DFT results

- GeS2 (#122): HSE06@PBE theoretical electronic band gap 3.60 eV; vs measured: GeS2 (amorphous): optical gap = 3.07 eV
- MoWO5 (Amm2): PW91 theoretical electronic band gap 0.00 eV
- ScAlN2 (P4/mmm): r²SCAN theoretical electronic band gap 1.14 eV
- intermetallic Ta2W3 (#12): PBEsol theoretical electronic band gap 0.00 eV
- SnSSe (#186), +1.6% biaxial strain in the (0001) plane, other dimensions held: GW (G0W0 from PBE) theoretical electronic band gap 1.16 eV; vs measured: SnSSe (alloy, P-3m1): band gap = 1.59 eV (nanostructure, diffuse reflectance)
- ordered Hf0.75Zr0.25Se2 (#12), +1% biaxial strain in the (100) plane: r2SCAN+rVV10 theoretical electronic band gap 0.75 eV
- K3ClI2 (P-3m1), +1.2% biaxial strain in the (11-20) plane: PBEsol theoretical electronic band gap 3.71 eV
- In2GaAs2Sb (P-3m1), -0.8% biaxial strain in the (0001) plane: PBE theoretical electronic band gap 0.00 eV
- Ti2SiGeO8 (#71): HSE06 theoretical electronic band gap 2.80 eV
- WPBr, sheet: HSE06 theoretical electronic band gap 1.03 eV
- intermetallic Co2PtNi (#12), +2.4% biaxial strain in the (001) plane: PBE theoretical electronic band gap 0.00 eV
- ScInO3 (P63/mmc), on the lattice of ScGaO3: GLLB-SC theoretical electronic band gap 4.93 eV
- ZnBaAsF (#129), -2.4% uniaxial strain along [100], other dimensions held: PBE+D4 theoretical electronic band gap 0.30 eV
- intermetallic Ti2TaAg3 (#123): LDA theoretical electronic band gap 0.00 eV
- hafnium vanadium niobium silicide (HfVNb2Si8) (#44): PBE theoretical electronic band gap 0.00 eV
- zirconium selenide (ZrSe2) (#14): PBE+D3(BJ) theoretical electronic band gap 0.30 eV; vs measured: ZrSe2 (1T, P-3m1): band gap = 1.1 eV